First-principles data

Na2Hg3PbBi4 in P4/mmm, No. 123 / r²SCAN+rVV10 / volume 28.6 Å³ per atom
Al4As2O9 in P-3c1 / r2SCAN / volume 11.6 Å³ per atom
Pa3Mo in Fm-3m / r2SCAN / volume 22.1 Å³ per atom
Ca4InSb in Pmn2_1, No. 31 / r2SCAN / volume 32.5 Å³ per atom
ThCoC in P4_2/mmc, No. 131 / r2SCAN / volume 16.6 Å³ per atom
PtBeSi3 in R3m, No. 160 / r2SCAN / volume 16.1 Å³ per atom
In3AlSe6 in Pm, No. 6 / r²SCAN+rVV10 / volume 26.5 Å³ per atom
Ba3SbI3 in Pm-3m, No. 221 / r²SCAN+rVV10 / volume 48.5 Å³ per atom
BaNiS2 in Cmcm, No. 63 / r²SCAN+rVV10 / volume 23.5 Å³ per atom [experiment: BaNiS2 (P4/nmm): volume = 21.82 Å³/atom (diffraction)]
WOSCl in C2, No. 5 / r²SCAN+rVV10 / volume 19.1 Å³ per atom
Ga2GeSiS2 in P2_1/m, No. 11 / HSE06 / volume 23.5 Å³ per atom
Na4OI2 in I4/mmm, No. 139 / rev-vdW-DF2 / volume 24.6 Å³ per atom [experiment: volume = 24.67 Å³/atom (diffraction)]
Na4Zr3S14 in C2/c / r²SCAN+rVV10 / volume 23.5 Å³ per atom
YCo3B2 in P6/mmm / r2SCAN / volume 10.7 Å³ per atom [experiment: volume = 11.11 Å³/atom (diffraction)]
LaBi3O4Cl4 in Amm2, No. 38 / HSE06 / volume 19.4 Å³ per atom
Zr2MoTc3 in P6_3/mmc, No. 194 / PBE / volume 17.5 Å³ per atom